First-principles data

Mn₁₆Ge₃SbTe₈ (Cmmm)
functional: DFT-r2SCAN
formation energy: -0.4 eV atom⁻¹

Si2O3Br2 (R3)
functional: DFT-r2SCAN
compression modulus: 35 GPa

Hf₄Rb₄Ge₃O₁₆ (Pba2)
functional: r²SCANh
formation energy: -2.7 eV atom⁻¹

ferric niobate (Pmmn)
functional: r²SCAN+U
volumetric mass density: 5.28 g/cm3
energy relative to competing phases: 28 meV atom⁻¹

ZnAl5Si (R3m)
functional: r²SCAN, from the Fermi surface
mean plasma energy ħω_p: 9.74 eV

gallium monophosphide, (1 1 0) surface plane
functional: DFT-r2SCAN
VBM depth below vacuum: 5.5 eV
experiment: ionisation energy 6.01 eV ((110) face)

GaZn₂SbO₆ (R3), temperature: 300, bands: hse06, carriers: electrons, doping: 19
functional: derived from HSE06 and from r²SCAN's bands fitted to HSE06's (with spin-orbit coupling)
calculated E_gap with SO coupling: 3.48 eV

RhSi (Pnma)
functional: DFT-r2SCAN
blueshift of the highest-frequency Raman-active mode under 1% linear compression: 22.1 cm-1